DFT results

| crystal | symmetry | system | experiment | method | remark | result |
|---|---|---|---|---|---|---|
| PbCoTaO5 | C2/c | - | - | PBE+U | - | volume 14.3 Å³/atom |
| Na2PtO2 | Immm | +1.2% isotropic strain within the (001) plane | unstrained Na2PtO2 (Immm): volume 13.71 Å³/atom (diffraction) | LDA | - | volume 13.1 Å³/atom |
| TlPbI3 | Pm-3m | pressurized to 4 GPa | TlPbI3 (Cmcm) at ambient pressure: band gap 2.3 eV | GW (G₀W₀@PBE) | - | computed E_g^dir 1.365 eV |
| CuAu-type Ga0.5In0.5P | - | - | Ga0.5In0.5P (alloy, F-43m): highest zone-centre phonon 372 cm⁻¹ (infrared transmission) | PET-OMat-S (machine-learned potential) | without LO-TO splitting | ω_max(Γ) 325 1/cm |